DFT results

Q: What does PBEsol give for Cd substituting for In (next to 3 As and 1 Sb) in In3GaAsSb3 (R3m) (1 in 12)?
A: The energy of substitution is 0.35 eV.

Task: estimate the r2SCAN+rVV10 result for the monoclinic Y$_{2}$Rh$_{2}$Zn(100) surface (C2/c, No. 15) (d$_{slab}$ = 9.5 Å).
Answer: density of electronic states g(E) within roughly 0.2 eV on either side of the Fermi level 0.614 states/eV per atom

Task: estimate the r2SCAN+SOC result for a neutral Hf vacancy (site 3 of 3) in rhombohedral Hf$_{5}$Ga$_{2}$N$_{3}$ (R$\bar{3}$m, No. 166) (periodic cell with 40 atoms).
Answer: density of electronic states g(E) within roughly 0.4 eV on either side of the Fermi level 0.322 states/eV per atom

Task: estimate the LDA result for a neutral Sn vacancy (site 3 of 3) in trigonal Au$_{4}$Ga$_{3}$Sn$_{3}$ (P3m1, No. 156) (periodic cell with 40 atoms).
Answer: density of electronic states g(E) within roughly 0.4 eV on either side of the Fermi level 0.352 states/eV per atom

Q: What does r2SCAN+SOC give for tetragonal Mg$_{4}$CuPt$_{23}$Ga$_{4}$ (I4/mmm, No. 139)?
A: The density of electronic states g(E) within roughly 0.4 eV on either side of the Fermi level is 0.640 states/eV per atom.

Q: What does SCAN+rVV10 give for the (11-20) surface of ZnIn4P4S (R3m) (6.2 Å film)?
A: The electron affinity χ is 4.55 eV.

Task: estimate the r2SCAN-L result for a vanadium-for-Cr substitution in cubic MoCr$_{2}$ (Fd$\bar{3}$m, No. 227) (1 of 16 replaced).
Answer: energy of substitution -0.20 eV

Q: What does r2SCAN+D3(BJ) give for a 2D sheet of trigonal GeBiTe$_{3}$ (P$\bar{3}$1m, No. 162) (thickness of 3 layers) (remark: doubtful)?
A: The conduction-band effective mass is 0.11 mₑ.

Task: estimate the r²SCAN result for Al substituting for Mo in D019 MoCo3 (P63/mmc) (25% Al).
Answer: a-axis length 5.053 Å, unit-cell parameter c 4.061 Å, avg. dopant–NN distance (12 neighbors) 2.528 Å and relative variation of the volume per atom -1.024 %

Q: What does PBEsol give for a neutral Zn-on-Al antisite defect (13-fold site) in trigonal RhZn$_{2}$Al$_{6}$ (P31m, No. 157) (27-atom host supercell, chemical potentials taken from the elemental phases)?
A: The E$_{form}$ is 0.19 eV.

Task: estimate the WC result for the monoclinic Ga$_{3}$AlBAs$_{5}$(010) surface (Cm, No. 8) (d$_{slab}$ = 3.9 Å).
Answer: VBM depth below vacuum 5.38 eV

Q: What does SOGGA11 give for a Pb-for-Ga substitution (site 1 of 2) in monoclinic In$_{3}$GaAs$_{4}$ (Cm, No. 8) (1 of 6 replaced) (remark: doubtful)?
A: The net spin magnetization integrated over the cell is 0.107 μB and the max. atomic spin moment m$_{s}$ is 0.014 μB.

Experiment gives GdSF (P4/nmm) a = 3.82 Å (PbFCl type).
Q: What does PBEsol give for tetragonal GdSF (P4/nmm, No. 129)?
A: The a-axis length is 3.791 Å and the unit-cell parameter c is 6.809 Å.

Q: What does EAM (force field) give for tetragonal Ti$_{2}$MoNi (P4/mmm, No. 123)?
A: The average volume per atom is 15.5 Å³/atom.

Task: estimate the HSE06 result for a (11-20) film of Pt7Ni2 (about 7 Å thick ({211} on the underlying cubic axes), with Pd for the outermost Pt).
Answer: theoretical bandgap energy 0.00 eV

Task: estimate the PBEsol result for tetragonal Pb$_{2}$ClF$_{5}$ (I4mm, No. 107) (remark: doubtful: the cell and its end members may not have kept one structure).
Answer: mixing enthalpy with respect to Fm$\bar{3}$m PbF$_{3}$ and Fm$\bar{3}$m PbCl$_{3}$ -0.770 meV atom⁻¹

Task: estimate the GAM result for In3AlGa2As3Sb3 (P31m).
Answer: longitudinal acoustic velocity (polycrystalline average) 3.901 km/s, transverse wave speed c$_{T}$ in a polycrystalline solid 2.302 km/s and Debye temperature from elastic constants 241.3 K

Q: What does EAM (force field) give for monoclinic Pd$_{8}$Ag$_{5}$Au (C2/m, No. 12)?
A: The Hill shear modulus is 40.12 GPa, the VRH-averaged elastic modulus E is 111.0 GPa, the maximum phonon frequency at Γ (simulation cell) is 200.9 cm-1, the mixing enthalpy with respect to Immm Pd$_{4}$Au$_{3}$ and Immm Pd$_{4}$Ag$_{3}$ is -2.176 meV atom⁻¹, the ν$_{VRH}$ is 0.383 and the longitudinal acoustic velocity (polycrystalline average) is 4.184 km/s.

Task: estimate the PET-OMat-S (machine-learned potential) result for monoclinic Pd$_{3}$Au$_{2}$AgSn$_{6}$ (C2/m, No. 12).
Answer: incompressibility 75 GPa

Q: What does r²SCAN give for tetragonal Au$_{4}$Cu$_{3}$ (I4/mmm, No. 139)?
A: The a-axis length is 2.948 Å, the unit-cell parameter c is 24.11 Å, the calculated density is 15.51 g/cm3, the mean nearest-neighbor separation is 2.603 Å and the separation of the closest pair of atoms is 2.467 Å.

Q: What does PBEsol give for the orthorhombic SrNiGe$_{2}$(001) surface (Cmcm, No. 63) (d$_{slab}$ = 6.3 Å)?
A: The density of electronic states g(E) within roughly 0.2 eV on either side of the Fermi level is 0.690 states/eV per atom.

Task: estimate the HSE06 result for the trigonal Hg$_{3}$S$_{2}$Se(11$\bar{2}$0) surface (P3m1, No. 156) (d$_{slab}$ = 4.2 Å).
Answer: VBM depth below vacuum 5.98 eV

Q: What does r²SCAN give for the monoclinic CsHgFCl$_{2}$(010) surface (P2$_{1}$/m, No. 11) (d$_{slab}$ = 6.7 Å) (remark: doubtful: the cells may differ in a second way, such as a distortion that only some of them made, so their differences needn't come from the stated change)?
A: The electron affinity χ is 3.17 eV.

Task: estimate the r²SCAN result for a neutral Ga vacancy (site 2 of 4) in monoclinic Ga$_{4}$N$_{3}$As (Pm, No. 6) (periodic cell with 32 atoms).
Answer: largest displacement magnitude among host-lattice atoms 0.603 Å

Task: estimate the r²SCAN result for Ca2Bi2Te3SeBr2 (Cm).
Answer: average distance from Se to its 4 nearest neighbors 2.977 Å and average distance from Te to its 4 nearest neighbors 3.121 Å

Task: estimate the optB88-vdW result for the (010) surface of SnPtO4 (Cmmm) (13.2 Å film) (remark: doubtful).
Answer: work function Φ 6.36 eV

Q: What does PBEsol give for the (110) surface of Zr4Ag (I4/m) (5.0 Å film)?
A: The specific surface energy is 2.16 J m⁻².

In experiments on MgMoO4 (C2/m), the optical gap is 4.97 eV (the energy at which the edge's Urbach tails converge, from 100 to 500 K, by optical absorption, on a single crystal).
Task: estimate the r2SCAN+rVV10 result for orthorhombic MgMoO$_{4}$ (Cmcm, No. 63).
Answer: theoretical widest band gap in the vicinity of the Fermi level 4.513 eV and theoretical energy gap between occupied and unoccupied states 4.513 eV

Task: estimate the PBEsol result for a neutral Sn-on-Mn antisite defect in tetragonal BaMn$_{2}$Sn$_{2}$ (I4/mmm, No. 139) (periodic cell with 25 atoms).
Answer: average outward movement of the atoms coordinating the defect site 0.175 Å and largest displacement magnitude among host-lattice atoms 0.191 Å

Q: What does SevenNet-0 (machine-learned potential) give for the tetragonal MgSc$_{2}$Hf(110) surface (P4/mmm, No. 123) (d$_{slab}$ = 11.3 Å)?
A: The specific surface energy is 0.98 J m⁻².

Q: What does r²SCAN give for a Hg-for-In substitution in tetragonal HfIn$_{2}$ (P4/mmm, No. 123) (1 of 16 replaced)?
A: The energy of substitution is 0.38 eV.

Task: estimate the r²SCAN result for the (010) surface of InBi (Pmmn) (14.1 Å film).
Answer: work function Φ 3.97 eV